Computed values

* Pd3Te2 (Cmcm, No. 63): r2SCAN meta-GGA crystal density 9.62 g/cm³, decomposition energy ΔEd (compound minus competing phases) 63 meV atom⁻¹, energy of cohesion 3.70 eV atom⁻¹, total density of states (TDOS) at EF 0.52 per eV per atom [lab value: density 9.87 g/cm³ (Rh3Te2 type, X-ray density, X-ray diffraction)]
* MgAl2SiN4 (Pmn21): the Bethe-Salpeter equation (on r2SCAN's bands) BSE binding energy of the lowest singlet exciton 0.245 eV, splitting between the lowest singlet and the lowest bright exciton 0.000 meV, E(first non-dark singlet) − E(S1) 0.000 meV, total oscillator strength f_tot of the first bright exciton 1.03 per nm³, lowest bright exciton oscillator strength for optimally polarised light 3.1 per nm³, singlet–triplet energy gap ΔEST 31.9 meV
* Ca8Y (I4/mmm): GGA-PBEsol incompressibility 19 GPa
* β-CdP2 (P4_32_12, No. 96): r2SCAN, without spin-orbit coupling, averaged at 300 K, over all directions direction-averaged hole mass 0.94 m0
* Bi3TeS6(001) surface (P2_1/m, No. 11): the study of adsorption in BEEF-vdW (on RPBE's structures) BEEF-vdW ensemble uncertainty in the H adsorption energy 0.06 eV
* PtVO4 (I4_1md, No. 109): r2SCAN+U+rVV10 net magnetic moment μ 0.0 μB/atom
* CaTe2O5 (P2_1/c, No. 14), gap: HSE06, wavelength: 589, thickness: 500: r2SCAN with spin-orbit coupling, by independent particles and with the shift to HSE06's gap, at long wavelengths long-wavelength refractive index (IPA + SOC) 1.94, long-wavelength birefringence in the independent-particle approximation with spin-orbit coupling 0.115
* NaTl (P6_3/mmc, No. 194): optB86b-vdW ΔEf -0.1 eV atom⁻¹ [lab value: NaTl (Fd-3m): formation enthalpy -37.65 kJ/mol, or -0.1951 eV/atom (quoted from Kubaschewski)]
* LaCoGe (P4/nmm), temperature: 1200: PET-OMat difference between the highest and lowest coefficients of linear thermal expansion along the lattice axes over 300–1200 K, from molecular dynamics with a universal machine-learning interatomic potential 48.5 ×10⁻⁶ K⁻¹
* molybdenite (MoS2) (P6_3/mmc, No. 194), neutral Mo vacancy (VMo), Mo-rich: r2SCAN+rVV10 formation energy E_f 7.4 eV
* BaPb15Se16 (Im-3m, No. 229): r2SCAN+rVV10 calculated bandgap 0.6 eV
* AgHg2InS4 (Cm, No. 8), vanadium on the In site: the study of a defect (r2SCAN+rVV10, along one configuration coordinate) full width at half maximum of the defect emission at 300 K 0.25 eV, Huang-Rhys factor of the defect 8.4